DFT results

Formula & Symmetry & Functional & Volume [Å3/atom] & measured \\
\hline
LaMoN3 & C2/c & DFT (r2SCAN) & 16.3 & - \\
Sc2CoCuSn2 & Pmc21 & DFT (r2SCAN) & 18.8 & - \\
YMoN3 & C2/c & DFT (r2SCAN) & 14.9 & - \\
ordered Ta0.5Nb0.5O2 & C2/m & DFT (r2SCAN) & 13.6 & - \\
Cu2HfIn & Fm-3m & DFT (r2SCAN) & 16.0 & - \\
LiNb2O5 & Cmcm & DFT (r2SCAN) & 12.5 & - \\
YRh2Si2 & I4/mmm & DFT (r2SCAN) & 16.2 & - \\
rock-salt ZnO & Fm-3m & r²SCAN+rVV10 & 9.6 & ZnO (P63mc): volume 11.80 Å³/atom (diffraction) \\
body-centered cubic Li & - & DFT (r2SCAN) & 21.0 & volume 21.61 Å³/atom (293 K, diffraction) \\
double perovskite Ba2YBiO6 & - & DFT (r2SCAN) & 15.9 & volume 15.73 Å³/atom (diffraction) \\
CaNiN & P4_2/mmc & DFT (r2SCAN) & 14.6 & volume 14.98 Å³/atom (diffraction) \\
β′-TaRu & - & DFT (r2SCAN) & 15.7 & volume 15.96 Å³/atom (diffraction) \\
NaCl-type SrO & - & DFT (r2SCAN) & 17.2 & volume 17.18 Å³/atom (diffraction) \\
rock-salt TiC & Fm-3m & DFT (r2SCAN) & 10.1 & volume 10.13 Å³/atom (diffraction) \\
In4BiAs3 & P-43m & r²SCAN+rVV10 & 30.4 & - \\
ordered PbTe0.5Se0.5 & R-3m & r²SCAN+rVV10 & 31.4 & - \\
anti-K2NiF4-type Ca4As2O & - & DFT (r2SCAN) & 22.6 & - \\
Fe5SiB2 & I4/mcm & DFT (r2SCAN) & 9.9 & - \\
LuNiAl & P-62m & DFT (r2SCAN) & 17.0 & - \\
Zn2NCl & Pna2_1 & DFT (r2SCAN) & 16.9 & - \\
Sc4GaTe3 & P2/c & r²SCAN+rVV10 & 24.4 & - \\
ScIr3B & Pm-3m & DFT (PBEsol) & 13.8 & volume 12.79 Å³/atom (diffraction) \\
Ba4O3 & R-3m & DFT (r2SCAN) & 26.2 & - \\
Sr3Al2Sn2 & Immm & DFT (r2SCAN) & 31.9 & volume 31.21 Å³/atom (diffraction) \\
Nb6FeAl & Pm-3 & r²SCAN+rVV10 & 16.8 & - \\
Pu6In2C & Fm-3m & DFT (r2SCAN) & 25.1 & - \\
SrS3 & Aea2 & DFT (r2SCAN) & 25.2 & - \\
Sc4Al2O & I4/mmm & DFT (r2SCAN) & 19.4 & - \\
Ba2TaO4 & I4/mmm & DFT (r2SCAN) & 16.0 & - \\
ordered Bi2Se1.5S1.5 & R3m & r²SCAN+rVV10 & 27.5 & - \\
CaI2 & P-3m1 & r²SCAN+rVV10 & 40.2 & - \\
Cs3Rb(SeO3)2 & P-3m1 & r²SCAN+rVV10 & 23.2 & - \\